Cl6LiRbSn (P312), under biaxial strain of -0.8% in the (0001) plane
functional: PET-OMat-S+D3(BJ) (machine-learned potential)
average volume per atom: 29.1 Å³/atom

ordered In0.5Ga0.5P0.5As0.5 (Pmm2)
functional: PBEsol
average volume per atom: 23.9 Å³/atom

MgMoN2 (P63/mmc), +4.5% biaxial strain in the (10-10) plane
functional: rev-vdW-DF2
average volume per atom: 10.4 Å³/atom
lab value: unstrained MgMoN2 (P63/mmc): volume 9.68 Å³/atom (298 K, diffraction)

Mg2O4Pb (Fd-3m)
functional: PBEsol+U
average volume per atom: 11.9 Å³/atom